DFT results

trigonal CMo2 in P-3m1, No. 164, biaxial ε∥ = -1.5%, (10-10) plane
functional: PET-OMAD-S (machine-learned potential)
cell volume per atom: 12.0 Å^3/atom

Be2PbS3 in P-3m1
functional: SCAN+rVV10
enthalpy of formation: -0.54 eV per atom

Ti4AgAl3 in Pmmm
functional: DFT-r2SCAN
electron-phonon coupling parameter: 0.382
electronic mean free path ℓ at 300 K: 4.190 nm

tetragonal bismuth oxyselenide in I4/mmm, No. 139, uniaxial strain ε = +0.5% along [100]
functional: AM05
calculated minimum direct band gap: 1.385 eV

trigonal SnNbS2Se2 in P-3m1, No. 164
functional: vdW-DF2
DOS within ~0.2 eV of EF: 0.498 states/eV per atom

monoclinic SnZnAu2Se3S in Cm, No. 8
functional: r²SCAN0
calculated band gap: 1.38 eV

trigonal LuBaO6I in P312, No. 149, biaxial ε∥ = +3%, (0001) plane
functional: DFT-HSE06
remark: without LO-TO splitting
highest optical phonon frequency at Γ: 700 cm^-1

orthorhombic SnCu2GeO6 in Pmm2, No. 25
functional: DFT (LDA)
remark: not the ground state; doubtful: it includes the strain energy of another functional's geometry
enthalpy of formation: -1.33 eV per atom

rhombohedral VNb4ZrN6 in R3, No. 146
functional: HISS
DOS within ~0.4 eV of EF: 0.223 states/eV per atom

tetragonal AlAg5 in P4/mmm, No. 123
functional: DFT-HSE06
calculated band gap: 0.00 eV

rhombohedral HfCuLiBr6 in R3, No. 146, shear strain of +2.25% between the [1-100] and [0001] directions
functional: HSE06+D3(BJ)
frequency of the lowest Γ-point optical mode (negative values denote imaginary frequencies): 41.98 cm^-1

hexagonal lutetium oxysulfide in P6_3/mmc, No. 194, using the Sc2O2S cell parameters
functional: DFT-r2SCAN
calculated band gap: 3.51 eV
experimental value: Lu2O2S (P-3m1): optical gap = 4.48 eV (at an unstated temperature, by diffuse reflectance, on a powder)